HfV (No. 187) by PBE -> DOS within ~0.2 eV of EF 1.389 states/eV per atom, avg. Fermi velocity vF 2.229 10⁵ m/s, spin polarization near EF 53.29 %, maximum local spin moment 1.099 μ_B
MnIrGa2 (No. 123) by BLYP -> DOS within ~0.2 eV of EF 0.388 states/eV per atom, avg. Fermi velocity vF 5.590 10⁵ m/s, spin polarization near EF -11.32 %, maximum local spin moment 2.385 μ_B
GeNb3C3Sn (No. 156) by r2SCAN -> DOS within ~0.2 eV of EF 0.446 states/eV per atom
BiVO4 (Cmmm) by PBEsol (remark: doubtful) -> DOS within ~0.2 eV of EF 0.097 states/eV per atom
PtNiSi (No. 216), under 5 GPa pressure by LDA -> DOS within ~0.2 eV of EF 0.559 states/eV per atom, avg. Fermi velocity vF 7.093 10⁵ m/s
MgSc7 (No. 187) by PBE -> DOS within ~0.2 eV of EF 1.878 states/eV per atom
Pt by r2SCAN -> DOS within ~0.2 eV of EF 1.753 states/eV per atom, avg. Fermi velocity vF 4.270 10⁵ m/s, VRH shear modulus G 55.19 GPa, E_Hill 155.1 GPa, C11 332.9 GPa, C12 242.6 GPa [experiment: shear modulus 61 GPa (polycrystal, 291 K, pure, cast), Young's modulus 170 GPa (fcc), C11 346.7 GPa (cubic, single crystal), C12 250.7 GPa (single crystal, 300 K)]
In4ISe2S (No. 8), under 1 GPa pressure by LDA (VWN) -> DOS within ~0.2 eV of EF 0.458 states/eV per atom
Zr3Ti3In2C2 (No. 47) by PBEsol -> DOS within ~0.2 eV of EF 0.748 states/eV per atom
TaNb3AsP3 (No. 25), +1.5% axial strain along [100] at fixed cross-section by PBEsol (remark: doubtful) -> DOS within ~0.2 eV of EF 0.117 states/eV per atom
AuCu3-type ThSn3, -3% biaxial strain in (001), no Poisson relaxation by rSCAN -> DOS within ~0.2 eV of EF 0.643 states/eV per atom, avg. Fermi velocity vF 6.203 10⁵ m/s, strain energy per atom 26.21 meV per atom, mean biaxial stress (tension positive) -5.672 GPa
Th3Pb2 (No. 127) by r2SCAN+SOC -> DOS within ~0.2 eV of EF 0.896 states/eV per atom
IrAg (No. 65) by PBEsol -> DOS within ~0.2 eV of EF 1.038 states/eV per atom, avg. Fermi velocity vF 3.851 10⁵ m/s
Cr4CN3 (No. 221) by SCAN (remark: not the ground state) -> DOS within ~0.2 eV of EF 0.401 states/eV per atom, spin polarization near EF 77.82 %, maximum local spin moment 2.779 μ_B
TiVS4, two-dimensional crystal, in the unit cell of HfVS4 by r2SCAN+rVV10 -> DOS within ~0.2 eV of EF 0.306 states/eV per atom, spin polarization near EF 92.39 %, maximum local spin moment 1.231 μ_B
LaNi2As2 (P4/nmm), -3.6% biaxial strain in the (001) plane by WC -> DOS within ~0.2 eV of EF 0.505 states/eV per atom
Mn (No. 229), under 3 GPa pressure by PBEsol -> DOS within ~0.2 eV of EF 1.976 states/eV per atom, avg. Fermi velocity vF 2.931 10⁵ m/s, spin polarization near EF 36.67 %, maximum local spin moment 0.655 μ_B [experiment: Mn (α, I-43m) at ambient pressure: ordered moment 0.48 μB (for Mn, site III2, noncollinear antiferromagnetic state, Freeman-Watson form factor, neutron diffraction)]
HfSi2C3 (No. 156) by LAK -> DOS within ~0.2 eV of EF 0.138 states/eV per atom
Hg3Zn (No. 139) by PBEsol -> DOS within ~0.2 eV of EF 0.310 states/eV per atom, energy difference ΔE with respect to the Pm-3m phase -0.64 meV per atom
CaZrCd4Sb4 (P2/m) by r2SCAN (remark: doubtful) -> DOS within ~0.2 eV of EF 0.257 states/eV per atom
cubic ReO3 (Pm-3m), at 15 GPa by optB88-vdW (remark: doubtful) -> DOS within ~0.2 eV of EF 0.206 states/eV per atom
Ta2Mo3Co3 (Amm2), at 3 GPa by optB88-vdW -> DOS within ~0.2 eV of EF 1.242 states/eV per atom
TaCoNiSi2 (No. 119), in the unit cell of HfCoNiSi2 by PBEsol -> DOS within ~0.2 eV of EF 0.634 states/eV per atom, spin polarization near EF -9.45 %, maximum local spin moment 0.482 μ_B
Zr2MoRu3Si3 (No. 38) by LDA -> DOS within ~0.2 eV of EF 0.563 states/eV per atom
WMoRu2Co4 (Amm2) by BLYP -> DOS within ~0.2 eV of EF 0.878 states/eV per atom
SrAl2Si2 (No. 164), under 2 GPa pressure by r2SCAN -> DOS within ~0.2 eV of EF 0.093 states/eV per atom, melting point 1315 K [experiment: SrAl2Si2 (P-3m1) at ambient pressure: melting point 1293 K (thermal analysis)]
YZrPt4 (No. 216), under 5 GPa pressure by optB86b-vdW -> DOS within ~0.2 eV of EF 0.611 states/eV per atom
Ir by BLYP -> DOS within ~0.2 eV of EF 1.043 states/eV per atom, avg. Fermi velocity vF 7.237 10⁵ m/s, VRH shear modulus G 182.8 GPa, E_Hill 455.3 GPa, C11 498.2 GPa, C12 198.4 GPa [experiment: shear modulus 209.7 GPa, Young's modulus 517 GPa (fcc, 293 K, static), C11 580 GPa (single crystal, 300 K), C12 242 GPa (fcc, 298 K)]
K2Mg3Ga3 (No. 160), shear strain of +3.38% between the [11-20] and [1-100] directions by r2SCAN -> DOS within ~0.2 eV of EF 0.279 states/eV per atom
HfZrCN (No. 10), -1.5% axial strain along [001] at fixed cross-section by optB86b-vdW -> DOS within ~0.2 eV of EF 0.252 states/eV per atom, strain energy per atom 4.720 meV per atom, uniaxial stress (tension positive) -7.785 GPa
Ag3Sb (No. 187) by PBEsol -> DOS within ~0.2 eV of EF 0.341 states/eV per atom
BiTaC2 (P3m1) by LDA -> DOS within ~0.2 eV of EF 0.355 states/eV per atom